Computed values

formula, space group, case, experimental value, functional, remark, result
NaLiBi2O6, R3, -, -, GGA-PBEsol, -, crystallographic density D_x 7.151 g/cm³; average distance from each atom to its closest neighbor 2.116 Å; unit-cell edge length a 5.530 Å; c-axis lattice parameter 14.31 Å; average of the 6 shortest interatomic distances from the Bi site 2.134 Å
HgCd₂S₂Se, P3m1, -, -, GGA-PBEsol, without LO-TO splitting, highest-frequency Γ mode without LO–TO splitting 281 1/cm
LaGaSe3, Pm-3m, -, -, PBE+D3(BJ), doubtful: it includes the strain energy of another functional's geometry, total energy with respect to the R3̄c structure 223.6 meV per atom
CSiO₄, Fmmm, at 6 GPa, -, SevenNet-l3i5+D3(BJ) (machine-learned potential), -, volume per atom 13.4 Å3/atom
LaSbRu₂O₆, R32, -, -, CHGNet 0.3.0 (machine-learned potential), -, volume per atom 12.4 Å3/atom
ordered Zr₀.₇₅Ti₀.₂₅O₂, P4̄m2, at 5 GPa, -, GGA-PBEsol, -, unit-cell edge length a 3.509 Å; c-axis lattice parameter 10.18 Å; crystallographic density D_x 5.954 g/cm³; average distance from each atom to its closest neighbor 2.023 Å; shortest center-to-vertex distance in the Ti coordination polyhedron 1.979 Å; largest Ti–ligand distance in the first coordination shell 1.979 Å
WMoS₂Te₂, P3m1, +6.75% shear strain between [1-100] and [0001], -, PBE+D3(BJ), -, average distance from each atom to its closest neighbor 2.541 Å; shortest center-to-vertex distance in the S coordination polyhedron 2.418 Å; largest S–ligand distance in the first coordination shell 2.439 Å
Al₄HfTiO₁₀, Amm2, -, -, r²SCAN, -, largest O–ligand distance in the first coordination shell 2.229 Å
NbMo₂Se₄, C2/m, +1% uniaxial strain along [001], -, SevenNet-l3i5 (machine-learned potential), -, volume per atom 20.1 Å3/atom
ordered Mg₀.₅Zn₀.₅O, R3̄m, "-3% uniaxial strain along [0001], other dimensions held", -, PBEsol+D3(BJ), -, energy relative to the unstrained structure 9.128 meV per atom; uniaxial stress (tension positive) -10.79 GPa
MgZn₂O₃, P3m1, at 16 GPa, "MgZn2O3 (alloy, P63mc): band gap = 3.99 eV (film, optical transmission)", GW (G0W0@PBE), -, theoretical E_gap 3.06 eV
NaBrF, I4/mmm, at 4.5 GPa, -, LDA, -, theoretical E_g (direct) 0.753 eV